Computed values

DFT (r2SCAN) gives Sc₂Ti₂O₇ (Fd-3m, No. 227) an average volume per atom of 10.7 Å³/atom.
r2SCAN+rVV10 predicts that Cd₄ZnSe₅ (R3m, No. 160) has an average volume per atom of 27.2 Å³/atom.
DFT (r2SCAN) gives Ba₃Sc₂WO₉ (P-3m1, No. 164) an average volume per atom of 14.0 Å³/atom.
DFT (r2SCAN) gives NiGa₂ (I4/mmm, No. 139) an average volume per atom of 14.8 Å³/atom.
DFT (r2SCAN) predicts that SrAg₂GeS₄ (I222, No. 23) has an average volume per atom of 22.6 Å³/atom.
r2SCAN+U predicts that Mn₇F₁₆ (P-1, No. 2) has an average volume per atom of 13.3 Å³/atom.
r2SCAN+rVV10 gives Cd₄TeS₃ (Pmn2₁, No. 31) an average volume per atom of 27.2 Å³/atom.
DFT (r2SCAN) gives tantalum trialuminide (Pm-3m, No. 221) an average volume per atom of 15.7 Å³/atom. As measured, TaAl3 (I4/mmm) has a volume of 15.75 Å³/atom (293 K, diffraction).